DFT results

r²SCAN predicts that CaSc2O4 (No. 62) (ε_[010] = +4.5%, uniaxial) has a unit-cell edge length a of 9.359 angstrom, a lattice constant b of 3.289 angstrom, a unit cell dimension c of 11.00 angstrom, a density ρ of 3.804 g/cm^3, a mean nearest-neighbour distance of 2.143 angstrom and a shortest Ca nearest-neighbour distance of 2.455 angstrom. As measured, CaSc2O4 (Pnma) has a = 9.453, b = 3.141, c = 11.123 Å (diffraction, on the paper's own axes). As measured, unstrained CaSc2O4 (Pnma) has a density of 3.89 g/cm³. r²SCAN predicts that ScGa3N2As2 (Cm) (at 3 GPa) has a unit-cell edge length a of 12.55 angstrom, a lattice constant b of 3.837 angstrom, a unit cell dimension c of 6.222 angstrom, a density ρ of 5.385 g/cm^3, a mean nearest-neighbour distance of 2.101 angstrom and a mean bond length between the Sc site and its 2 nearest neighbours of 2.075 angstrom. r²SCAN gives Ag3AuCd2O8 (No. 2) (under biaxial strain of -2.4% in the (010) plane) a unit-cell edge length a of 5.758 angstrom, a lattice constant b of 5.975 angstrom, a unit cell dimension c of 6.354 angstrom, a density ρ of 8.473 g/cm^3, a mean nearest-neighbour distance of 2.046 angstrom and a shortest Ag nearest-neighbour distance of 1.991 angstrom. GGA-PBEsol predicts that Rh2Pd (P-3m1) has a unit-cell edge length a of 2.694 angstrom, a unit cell dimension c of 6.605 angstrom, a density ρ of 12.49 g/cm^3 and a mean nearest-neighbour distance of 2.654 angstrom. r²SCAN predicts that ε-NbN has a unit-cell edge length a of 2.991 angstrom, a unit cell dimension c of 11.18 angstrom, a density ρ of 8.199 g/cm^3 and a mean nearest-neighbour distance of 2.211 angstrom. In experiments on it, a = 2.958, c = 11.272 Å (ε, hexagonal). In experiments on NbN (cubic, Fm-3m), the density is 8.47 g/cm³ (298 K). GGA-PBEsol gives Fe3CoPt2Ni2 (Pmmm) (+1.5% uniaxial strain along [100]) a unit-cell edge length a of 3.709 angstrom, a lattice constant b of 3.654 angstrom, a unit cell dimension c of 7.127 angstrom, a density ρ of 12.62 g/cm^3, a mean nearest-neighbour distance of 2.545 angstrom and a shortest Fe nearest-neighbour distance of 2.532 angstrom. GGA-PBEsol gives γ′-Ni3Al a unit-cell edge length a of 3.520 angstrom, a density ρ of 7.732 g/cm^3 and a mean nearest-neighbour distance of 2.489 angstrom. Experimentally, Ni3Al (Pm-3m) has a = 3.57 Å (L1_2 (γ'), 298 K, stoichiometric) and a density of 7.5 g/cm³. GGA-PBEsol gives Fe2YO (Imma) (-1.5% uniaxial strain along [010]) a unit-cell edge length a of 4.889 angstrom, a lattice constant b of 6.881 angstrom, a unit cell dimension c of 6.570 angstrom, a density ρ of 6.508 g/cm^3, a mean nearest-neighbour distance of 1.989 angstrom and a shortest O nearest-neighbour distance of 1.727 angstrom. HSE06 predicts that BaAgAlF6 (No. 149) (under 1.5 GPa pressure) has a unit-cell edge length a of 5.725 angstrom, a unit cell dimension c of 5.085 angstrom, a density ρ of 4.443 g/cm^3 and a mean nearest-neighbour distance of 1.970 angstrom. r²SCAN predicts that Ti3Mo5 (No. 123) (under biaxial strain of -2.4% in the (110) plane) has a unit-cell edge length a of 3.153 angstrom, a unit cell dimension c of 12.40 angstrom, a density ρ of 8.411 g/cm^3, a mean nearest-neighbour distance of 2.634 angstrom, a shortest Ti nearest-neighbour distance of 2.648 angstrom and a distance from titanium to the furthest atom in its first coordination sphere of 3.153 angstrom. r²SCAN gives Sr3Mg2As4 (C2/m) a unit-cell edge length a of 16.38 angstrom, a lattice constant b of 4.442 angstrom, a unit cell dimension c of 7.099 angstrom, a density ρ of 4.238 g/cm^3, a mean nearest-neighbour distance of 2.787 angstrom and a conventional unit cell angle β of 112.0 degrees. HSE06+D3 gives HfS3 (P21/m) a unit-cell edge length a of 5.079 angstrom, a lattice constant b of 3.577 angstrom, a unit cell dimension c of 9.124 angstrom, a density ρ of 5.542 g/cm^3, a mean nearest-neighbour distance of 2.312 angstrom and a conventional unit cell angle β of 96.83 degrees. In the lab, HfS3 (P21/m) shows a = 5.114, b = 3.608, c = 8.974 Å (monoclinic ZrSe3-type, powder XRD, on the paper's own axes) and a density of 5.7 g/cm³. r²SCAN predicts that Pb2Sn2S3Te (No. 25) (ε_[100] = -1.2%, uniaxial) has a unit-cell edge length a of 4.200 angstrom, a lattice constant b of 6.074 angstrom, a unit cell dimension c of 8.787 angstrom, a density ρ of 6.487 g/cm^3, a mean nearest-neighbour distance of 2.867 angstrom and a shortest Sn nearest-neighbour distance of 2.758 angstrom. r²SCAN predicts that Nb6Cr2Sn (No. 44) (under biaxial strain of +3% in the (001) plane) has a unit-cell edge length a of 3.343 angstrom, a lattice constant b of 9.877 angstrom, a unit cell dimension c of 9.497 angstrom, a density ρ of 8.262 g/cm^3, a mean nearest-neighbour distance of 2.724 angstrom and a shortest Nb nearest-neighbour distance of 2.629 angstrom. r²SCAN gives BeAg2SnSe4 (I-42m) a unit-cell edge length a of 5.555 angstrom, a unit cell dimension c of 12.69 angstrom, a density ρ of 5.594 g/cm^3, a mean nearest-neighbour distance of 2.401 angstrom, a shortest Sn nearest-neighbour distance of 2.576 angstrom and a distance from tin to the furthest atom in its first coordination sphere of 2.576 angstrom. HSE06 predicts that CuZnHgBSe4 (No. 82) has a unit-cell edge length a of 5.654 angstrom, a unit cell dimension c of 10.55 angstrom, a density ρ of 6.458 g/cm^3 and a mean nearest-neighbour distance of 2.243 angstrom.